First-principles data

Compound & Symmetry & experiment & Method & Atomic volume [Å³/atom] \\
\hline
HfZrSn2S8 & P2/m & - & r2SCAN+D3(BJ) & 23 \\
ZrAuCu4 & No. 216 & - & SevenNet-0 (machine-learned potential) & 14 \\
rock salt yttrium monotelluride & - & volume = 28.30 Å³/atom (diffraction) & GGA-PBEsol & 28 \\
molybdenum(IV) telluride & No. 186 & MoTe2 (P63/mmc): volume = 24.96 Å³/atom (diffraction) & rVV10 & 27 \\
K2In2AsP & No. 2 & - & r2SCAN+D3(BJ) & 29 \\
Fe2Co3Ni2 & No. 12 & - & EAM (force field) & 11 \\
Pb3Se2S & No. 63 & - & GGA-PBEsol & 28 \\
Mg3Zn2In & P4/mmm & - & r2SCAN meta-GGA & 19 \\
Hf4RhIn & No. 123 & - & r2SCAN meta-GGA & 20 \\
VZrCN & R-3m & - & MACE-MPA-0 (machine-learned potential) & 11 \\
Ti2NbRh3 & No. 123 & - & PET-MAD-S 1.6 (machine-learned potential) & 15 \\
CsRbNbI6 & No. 216 & - & PET-OMAD-S (machine-learned potential) & 40 \\
ordered Sr0.25Ca0.75Se & No. 74 & - & r2SCAN meta-GGA & 27 \\
TiAuAl & No. 63 & - & r2SCAN meta-GGA & 16 \\
ordered Mg2Si0.75Ge0.25 & No. 221 & - & GGA-PBEsol & 21 \\
Na8Mo2N4S3O & No. 1 & - & HSE06 hybrid DFT & 19 \\